Computed values

[BLYP] rhombohedral Mn₃BiO₈ in R-3m, No. 166, F_O defect (next to 3 Mn), substituted fraction x = 1/16 (remark: doubtful: the moment doesn't fit the electron count, so bands are partly filled on this k-mesh): net spin magnetic moment per cell = 16.8 μ_B, maximum local spin moment = 2.621 μ_B
[r2SCAN meta-GGA] orthorhombic HfTaNbC₃(010) surface in Imm2, No. 44, slab thickness = 9.0 Å: work function = 3.41 eV
[DFT (PBEsol)] monoclinic ordered Na₀.₅Li₀.₅AlO₂(010) surface in C2/m, No. 12, slab thickness = 7.1 Å: ionization energy = 5.30 eV
[DFT (PBEsol)] 2H-MoSe₂, neutral Liᵢ defect, 24-atom supercell, Se-rich conditions (remark: doubtful: it includes the strain energy of another functional's geometry): formation enthalpy = -0.01 eV
[PET-OMat-S (machine-learned potential)] monoclinic Ta₂NbAl₉(100) surface in C2/m, No. 12, slab thickness = 6.8 Å: surface energy γ = 1.69 J m⁻²
[DFT (PBE)] cubic W(110) surface in Im-3m, No. 229, slab thickness = 11.3 Å: work function = 4.75 eV; vs observed: work function 5.25 eV (bcc, (110) face, thermionic emission)
[DFT (PBEsol)] cubic ordered Ga₀.₂₅Sc₀.₇₅N in P-43m, No. 215, neutral Fᵢ defect, periodic cell with 32 atoms: maximum atomic displacement in the host lattice = 0.241 Å
[PET-OMAD-S (machine-learned potential)] half-Heusler YAuSn(110) surface in F-43m, No. 216, slab thickness = 11.7 Å: surface energy γ = 1.28 J m⁻²
[DFT (PBEsol)] TiPtSe₂Te₂, two-dimensional (2D) nanosheet (remark: doubtful): ionization energy = 4.69 eV
[optB88-vdW] monoclinic ordered W₀.₅Mo₀.₅Se₀.₅Te₁.₅ in P2₁/m, No. 11, two-dimensional (2D) nanosheet, 1 monolayer (remark: doubtful): EA = 3.73 eV
[DFT (PBE)] orthorhombic Nb₃CN₂(001) surface in Immm, No. 71, slab thickness = 9.5 Å: avg. NN distance rNN = 2.138 Å, film thickness t from the outermost nuclear positions = 7.804 Å, minimum distance between any two atoms = 2.058 Å
[DFT (PBE)] WRuO₄, (100) slab, ~10 Å thick ({110} of the parent tetragonal lattice), outermost O replaced by S: DOS within ~0.2 eV of EF = 0.345 states/eV per atom, spin polarization P close to the Fermi level = -10.02 %, maximum local spin moment = 0.489 μ_B
[HSE06@PBE] 3R-MoS₂ in R3m, No. 160, two-dimensional (2D) nanosheet, thickness of 2 layers (remark: doubtful): EA = 3.77 eV; vs observed: MoS2 (P63/mmc): electron affinity 4 eV
[DFT (PBEsol)] cubic Co(001) surface in Fm-3m, No. 225, slab thickness = 5.2 Å: magnetic moment = 1.78 Bohr magnetons per atom
[r2SCAN+D3(BJ)] monoclinic TiSnSSe₃ in Pm, No. 6, two-dimensional (2D) nanosheet, thickness of 2 layers: cleaving energy = 0.33 J m⁻²
[DFT (PBEsol)] hcp Tb in P6₃/mmc, No. 194 (remark: not the ground state; doubtful: the run may have ended in a false, metastable or unconverged electronic or spin state): DOS within ~0.2 eV of EF = 4.618 states/eV per atom, spin polarization P close to the Fermi level = -74.07 %, maximum local spin moment = 7.054 μ_B; vs observed: ordered moment 9.5 μB (hcp, for Tb, neutron diffraction)
[vdW-DF-cx] monoclinic ordered In₀.₇₅Ga₀.₂₅Sb(010) surface in Cm, No. 8, slab thickness = 11.5 Å: EA = 3.94 eV
[SevenNet-0 (machine-learned potential)] SiGe in P63mc, (10-10) surface, 6.8 Å film, hydrogen-capped: E_surf with the bulk solid and H₂ molecules as reference states = 0.046 J m⁻²
[DFT-LDA] monoclinic InGa₄AlN₆ in Cm, No. 8, neutral v_Ga defect (site 4 of 4), 36-atom host supercell, chemical potentials taken from the elemental phases: formation enthalpy = 7.86 eV
[SevenNet-l3i5 (machine-learned potential)] trigonal ordered K₁.₅Na₀.₅SeO₃ in P-3, No. 147: formation enthalpy = -1.47 eV/atom
[DFT (PBE)] trigonal ordered Mg₀.₅Cd₀.₅S in P3m1, No. 156: V/N = 24.5 Å³/atom
[DFT (PBEsol)] ZrTiSi4 in Pmmn, (010) surface, 7.2 Å film: work function = 4.26 eV
[DFT (PBE)] orthorhombic FePtNi₂(110) surface in Pmmm, No. 47, slab thickness = 6.4 Å: work function = 5.11 eV
[optB88-vdW] maslovite (PtBiTe), (001) surface plane, slab thickness = 13.5 Å: work function = 4.37 eV